Simulation summary

| Formula | Space group | Case | Functional | Remark | Result | experiment |
|---|---|---|---|---|---|---|
| AlN (aluminum nitride) | - | (0001) biaxial strain, ε_∥ = -1.5% | GGA-PBE | - | unit-cell parameter a 3.082 Å; c 5.057 Å | unstrained AlN (P63mc): a = 3.11, c = 4.982 Å (fully relaxed) |
| rutile hafnium oxide | P42/mnm | N_{O}, 6.25% N substitution | HSE06@PBE | - | theoretical max. energy gap near E_F 2.720 eV; theoretical occupied-unoccupied gap 2.376 eV; net magnetic moment of the simulation cell (spin only) 1 μB; max. atomic spin moment m_s 0.259 μB | undoped HfO2 (amorphous): band gap 5.7 eV (electron energy loss spectroscopy) |
| MgCdZn2O4 | Pm | - | HSE06@PBE | - | theoretical max. energy gap near E_F 2.243 eV; theoretical occupied-unoccupied gap 2.243 eV | - |
| hexagonal gallium(II) sulfide | - | freestanding sheet, 2 layers thick | HSE06@PBE | - | ionization potential (IP) 6.43 eV | GaS (P63/mmc): ionisation energy 6.5 eV (ultraviolet photoemission in ultrahigh vacuum) |
| delta-tungsten mononitride | P-6m2 | S_{N}, substitution level 1/18 | GGA-PBEsol | - | N(E) within ~0.4 eV of E_F 0.506 states/eV per atom | - |
| SiGe3N4O2 | P1 | - | GGA-PBEsol | - | average volume per atom 13.3 A^3/atom | - |
| IrCS4 | P21/c | (010)-oriented surface, thickness t = 11.3 Å | GGA-PBEsol | - | workfunction 5.01 eV | - |
| kesterite-type CZTS | - | Ga_{Sn}, substitution level 1/4 | WC | doubtful: it includes the strain energy of another functional's geometry | ΔE_sub -0.62 eV | - |